First-principles data

Sr₂GaNbO₆ (P4/mmm), [100]–[001] shear strain: +2.4%
functional: PW91
calculated energy band gap: 0.71 eV
experiment: unstrained Sr2GaNbO6 (I4/m): band gap 3.8 eV (powder, diffuse reflectance)

silicon carbide (P6₃/mmc)
functional: PW91
remark: doubtful: it includes the strain energy of another functional's geometry
enthalpy of formation: 0.53 eV per atom
experiment: SiC (F-43m): formation enthalpy -73.1 kJ/mol (give or take 0.033, at 298 K)

HgZn₃S₄ (P4̄m2), -1.2% (001) biaxial strain
functional: CHGNet 0.3.0 (machine-learned potential)
remark: without LO-TO splitting
highest Γ-point phonon frequency: 283 cm⁻¹

beta-quartz silica
functional: SevenNet-0+D3(BJ) (machine-learned potential)
volume: 13.8 A^3/atom
experiment: volume 13.23 Å³/atom (diffraction)

rocksalt tantalum carbide
functional: DFT (r2SCAN)
remark: without LO-TO splitting
highest Γ-point phonon frequency: 524 cm⁻¹

anatase hafnium oxide (I4₁/amd)
functional: DFT (r2SCAN)
remark: doubtful: it includes the strain energy of another functional's geometry
enthalpy of formation: -3.76 eV per atom
experiment: HfO2 (phase not stated): formation enthalpy -1113.7 kJ/mol

MgSnO₂ (P4mm)
functional: PBE+D3(BJ)
volume: 17.1 A^3/atom

α-boron suboxide, -3% strain applied along the [0001] axis
functional: MACE-MPA-0 (machine-learned potential)
E_strained − E_unstrained: 9.085 meV/atom
uniaxial stress σ (positive in tension): -13.38 GPa

WHfSe₄ (P3m1)
functional: rev-vdW-DF2
density of states within about 0.2 eV of the Fermi energy: 0.318 states/eV per atom

HfZr₃O₈ (P4̄m2), +1.5% (001) biaxial strain
functional: HSE06@PBE
calculated minimum direct band gap: 5.985 eV

CdNiCl₄ (C2/m), +1.2% strain applied along the [010] axis
functional: rVV10
volume: 22.6 A^3/atom

MnFe₂Ni₉ (P4/mmm)
functional: PET-OMat-S (machine-learned potential)
remark: without LO-TO splitting
highest Γ-point phonon frequency: 283 cm⁻¹

Ga₅AlN₆ (P31m)
functional: DFT (r2SCAN)
calculated energy band gap: 2.75 eV

CoNi₃Si₄ (Pm), [100]–[010] shear strain: +3%
functional: DFT (PBE)
density of states within about 0.2 eV of the Fermi energy: 0.277 states/eV per atom
E_strained − E_unstrained: 4.516 meV/atom
τ: 3.978 GPa

HfTaNbN₃ (I4mm)
functional: SevenNet-l3i5 (machine-learned potential)
remark: doubtful: it relaxed to a cell whose proportions differ from the given one's by over 8%
enthalpy of formation: -1.26 eV per atom

cubic gallium arsenide, -2% (110) biaxial strain
functional: MACE-MPA-0 (machine-learned potential)
remark: without LO-TO splitting
highest Γ-point phonon frequency: 258 cm⁻¹
experiment: unstrained GaAs (F-43m): highest zone-centre phonon 268.2 cm⁻¹ (far-infrared ellipsometry)

Cd₃SeTe₂ (P3m1), +2% strain applied along the [0001] axis
functional: DFT (LDA)
calculated energy band gap: 0.00 eV

Ba₂SrZr₂SnO₉ (P3m1), +2% (0001) biaxial strain
functional: DFT (PBE)
remark: doubtful
E_strained − E_unstrained: 9.771 meV/atom

In₃AlN₄ (Pm), +2% strain applied along the [100] axis
functional: DFT (r2SCAN)
calculated minimum direct band gap: 0.624 eV

CoPtNi3Al3 (Pm), +2.25% shear strain between [001] and [010]
functional: DFT (PBEsol)
avg. NN distance rNN: 2.428 angstrom
shortest center-to-vertex distance in the Pt coordination polyhedron: 2.548 angstrom
longest Pt–neighbour distance in the first coordination sphere: 2.769 angstrom

lutetium tantalate (P4̄m2)
functional: PET-OMAD-S (machine-learned potential)
volume: 11.1 A^3/atom
experiment: LuTaO4 (P2/c): volume 11.92 Å³/atom (diffraction)

TaNbP₂ (Imm2)
functional: PET-OMat-S (machine-learned potential)
remark: without LO-TO splitting
highest Γ-point phonon frequency: 383 cm⁻¹

zinc sulfide (P6₃mc), +2% (0001) biaxial strain
functional: DFT (PBEsol)
hole effective mass (harmonic mean over directions): 0.365 m_0
E_strained − E_unstrained: 6.986 meV/atom
average in-plane stress (tensile positive): 3.023 GPa
experiment: unstrained ZnS (phase not stated): hole mass 0.59 m_e

Cd₂SeTe (R3m), +3% (0001) biaxial strain
functional: bond-order (force field)
E_strained − E_unstrained: 13.70 meV/atom
average in-plane stress (tensile positive): 2.319 GPa